First-principles data

With hybrid DFT (HSE06), we obtain for In4GaAsP4 (Imm2) a computed energy gap of 1.2 eV.
Calculations on Ca2SnPb3Te6 (C2) with DFT (LDA) yield a computed energy gap of 0.8 eV.
Calculations on Zn2HfO4 (Imma) with HISS yield a computed energy gap of 4.9 eV.
Calculations on SnSTe (P6_3mc) with HSE06+D3(BJ) yield a computed energy gap of 0.0 eV.
With DFT-PBEsol, we obtain for W5Ru3 (Cmmm) a computed energy gap of 0.0 eV.
Calculations on Fe2Pd3Zn (P4/mmm) with hybrid DFT (HSE06) yield a computed energy gap of 0.0 eV.
With hybrid DFT (HSE06), we obtain for Y2Ag2Se3S (Cm) (P = 8 GPa) a computed energy gap of 2.3 eV.
Experimentally, unstrained ThNF (R-3m) has a band gap of 3.0 eV (approximate experimental value). Calculations on thorium nitride fluoride (R-3m) ((0001) biaxial strain, ε = +2.25%) with DD-RSH-CAM yield a computed energy gap of 4.3 eV.
Experiment gives SiC (F-43m) a band gap of 2.4 eV (3C, indirect, low temperature). With hybrid DFT (HSE06), we obtain for 3C-silicon carbide a computed energy gap of 2.2 eV.
Calculations on Sn2Ge2RuP4 (P1) with SG4 yield a computed energy gap of 0.5 eV.
Calculations on ordered W0.5Mo0.5 (Cmmm) (cell parameters taken from TaMo) with DFT (r2SCAN) yield a computed energy gap of 0.0 eV.
With DD-r2SCANH, we obtain for NiSnF6 (R-3) (uniaxial [0001] strain of -1%) a computed energy gap of 8.5 eV.